DFT results

arsenic trisulfide [P21/c, No. 14], two-dimensional structure, 1 layer thick; MACE-MPA-0+D3(BJ) (machine-learned potential); cleaving energy 0.34 J/m^2
BaSrHf2O6 [P4/mmm, No. 123]; DFT-LDA; formation enthalpy -3.78 eV/atom
FeCo2(001) surface [I4/mmm, No. 139], film thickness 5.3 Å; DFT-LDA (remark: doubtful: it includes the strain energy of another functional's geometry); γ_surf 3.28 J/m^2
molybdomenite (lead selenite); HSE06@PBE; calculated energy band gap 3.94 eV [measured: band gap = 3.17 eV]
MoCrB2 [I41md]; SevenNet-0 (machine-learned potential); formation enthalpy -0.58 eV/atom
CuPt-ordered InGaP2(11-20) surface [R3m, No. 160], film thickness 6.1 Å; GGA-PBE; IP 5.31 eV
titanium tetrabromide [P2/c, No. 13]; vdW-DF-cx; average volume per atom 29.0 A^3/atom [measured: TiBr4 (Pa-3): volume = 35.67 Å³/atom (diffraction)]
TaWMo2S8 [Pmm2, No. 25], neutral interstitial Ta (Ta_i), relative to the pure elements, supercell of 24 atoms; PBE+D3(BJ); ΔEf -0.19 eV